First-principles data

According to AM05, rock-salt PbTe (remark: without LO-TO splitting) has a highest optical phonon frequency at Γ of 36 cm⁻¹. As measured, it has a highest zone-centre phonon of 25.81 cm⁻¹ (rocksalt, single crystal, 100 K, inelastic neutron scattering). According to revPBE, defect chalcopyrite CdIn2Te4 (space group I-4) has a computed energy band gap of 0.9 eV. In the lab, it shows a band gap of 1.15 eV (indirect). At the HSE06+D3 level, cubic perovskite SrTiO3 shows a frequency of the highest optical mode at Γ with LO–TO splitting of 816 cm⁻¹. According to HSE, neodymium aluminum oxide (NdAlO3) (space group R-3c) has an ε_inf of 4.07. At the HSEsol level, wolframite-type MnMoO4 shows a computed energy band gap of 2.6 eV. At the vdW-DF2 level, Ti2AlC MAX phase shows an elastic stiffness constant C33 of 248 GPa, an elastic stiffness constant C44 of 98.2 GPa and an elastic stiffness constant C66 of 107 GPa. At the HSE level, NbN (space group Fm-3m) shows a formation energy from the elements of -1.0 eV per atom. In the lab, NbN (phase not stated) shows a formation enthalpy of -235.1 kJ/mol (298 K). According to revPBE, langasite-type Sr3Ga3TaSi2O14 has an a-axis length of 8.487 Å and a length of lattice vector c of 5.162 Å. Experiment gives it a = 8.293, c = 5.078 Å (diffraction). According to LAK, Ruddlesden-Popper Sr2TiO4 (space group I4/mmm) has an average volume per atom of 14 Å3/atom. Experiment gives Sr2TiO4 (I4/mmm) a volume of 13.58 Å³/atom (diffraction). At the HSEsol level, rhombohedral B4C (remark: of the electrons alone, at long wavelengths) shows a refractive index n of 2.70 and a birefringence of 0.250. Measurements on it find a refractive index of 3.231 (trigonal, at 589 nm). According to r²SCAN, farringtonite Mg3(PO4)2 has an average volume per atom of 12 Å3/atom. In the lab, Mg3(PO4)2 (P21/c) shows a volume of 10.99 Å³/atom (diffraction). At the LDA level, hexagonal perovskite Ba3MgSb2O9 shows a static k value of 19. Measurements on it find a static permittivity of 21.5 (ceramic, at 5.1 GHz). At the GGA-PBEsol level, cubic KMnF3 shows a K0 of 69 GPa. In the lab, it shows a bulk modulus of 64.89 GPa (perovskite, single crystal, 298 K, adiabatic, ultrasonic pulse). At the revTPSS level, 1T-VSe2 shows a formation energy from the elements of -0.7 eV per atom. At the vdW-DF-cx level, potassium rhenium hydride (K2ReH9) (space group P-62m) shows an average volume per atom of 12 Å3/atom. Measurements on K2ReH9 (P-62m) find a volume of 12.23 Å³/atom (diffraction). At the AM05 level, RbAuCl4 (space group C2/c) shows a computed energy band gap of 2.1 eV. In the lab, it shows an optical gap of 2.37 eV (layered ABX4 type, monoclinic, powder absorption spectroscopy).